formula  space group  system  expt.  theory  computed band-gap energy [eV]
Ta3NbC2  P2_1/m, No. 11  -  -  SCAN  0.00
zinc silicon nitride  R3m, No. 160  -0.8% biaxial strain in the (0001) plane  -  mBJ  1.22
LaPt5  P6/mmm  +3.6% shear strain between [1-100] and [11-20]  unstrained LaPt5 (CaCu5 type, P6/mmm): band gap = 0 eV (a metal, no gap)  r2SCAN  0.00
K2GeWF12  Cmmm, No. 65  -  -  PBE0@PBE  5.05
In3GaP4  Amm2, No. 38  -  In0.75Ga0.25P (P63mc): band gap = 1.6 eV (nanostructure, 10 K, photoluminescence assigned to band-to-band emission)  GW (G₀W₀@PBE)  1.22
In2GaAlO6  Cm, No. 8  -  -  PBEsol  1.41
WMoTe4  P-6m2, No. 187  -  -  r2SCAN+rVV10  0.92
La2Ag3Au3Al4  Amm2  on the lattice of La2Ag3Cu3Al4  -  PBE  0.00
CdZnSSe  P3m1, No. 156  +3.6% uniaxial strain along [0001]  Cd0.5Zn0.5S0.5Se0.5 (wurtzite, P63mc): band gap = 2.43 eV (film, 300 K, optical transmission)  HSEsol  1.35
GeSi2N4  P2_1/m, No. 11  at 5 GPa  -  HSE06@PBE  5.45
InGaAlSb3  Cm  -  -  r2SCAN  0.27
AlBNSb  P-6m2, No. 187  -  -  rev-vdW-DF2  0.00
LiSrHfBiO6  F-43m, No. 216  -  -  PBE0  4.04
InAg7O4  P2/m  -  -  HSEsol  1.13
Bi2O2Se  I4/mmm  -  -  GW (G₀W₀@PBE)  1.11
Pt2Pd3Ge2Si3  P3m1  at 10 GPa  -  LAK  0.00